First-principles data

As3 Ba1 Cu5 in Cmcm by r2SCAN => modulus of rigidity (G) 38 GPa, Young's modulus of elasticity 100 GPa
As1 Cu1 Fe1 Na1 Te1 in P3m1 by r2SCAN => bulk elastic modulus 42 GPa
β-diniobium nitride in P3̄1m by r2SCAN => bulk elastic modulus 271 GPa
Fe1 Sc1 Se3 in P1̄ by r2SCAN+rVV10 (remark: the magnetic order is undecided) => largest local moment 3.33 μ_B, ferromagnetic stabilization energy relative to the lowest competing magnetic order -414 meV per magnetic atom
Li2 Mg1 O2 in I4̄2d by r2SCAN => formation energy per atom -2.20 eV per atom
Cr1 I1 Po1 in C2/m by r2SCAN+rVV10 => net spin moment 0.00 μ_B/atom
Zr3TiN5 in P63/mmc by r2SCAN => formation energy per atom -1.72 eV per atom
zinc pyrovanadate (Zn₂V₂O₇) in P2₁/c by r2SCAN => formation energy per atom -2.23 eV per atom
triclinic magnesium pyroborate by HSE06 => computed minimum direct energy gap 7.30 eV
S4 Sn1 Zr1 in P6₃/mmc by r2SCAN+rVV10 => density 4.12 g/cm^3, formation energy with respect to competing phases 160 meV atom⁻¹, crystal binding energy relative to isolated atoms 4.62 eV per atom
Al1 C2 Cr2 Ta1 in P6₃/mmc by PBEsol => bulk elastic modulus 211 GPa
C2 Hf1 N5 Sc1 in P2₁/m by r2SCAN+rVV10 => formation energy per atom -0.96 eV per atom
As1 O5 Sb1 in P2₁2₁2₁ by r2SCAN => V/N 14.2 Å³/atom [experimental value: volume = 14.04 Å³/atom (diffraction)]
Ba1 Ga5 Si3 in P2₁/m by r2SCAN => net spin moment 0.00 μ_B/atom
HfO2 in Pmn21, no spin by r2SCAN => density 10.45 g/cm^3, crystal binding energy relative to isolated atoms 7.78 eV per atom [experimental value: HfO2 (monoclinic, P21/c): cohesive energy = 7.81 eV per atom (atomization enthalpy at 298 K, thermochemical cycle); HfO2 (tetragonal, P42/nmc): density = 10 g/cm³ (high-temperature form)]
Bi2 Cs1 O6 V1 in P2₁/m by r2SCAN+rVV10 => formation energy per atom -1.94 eV per atom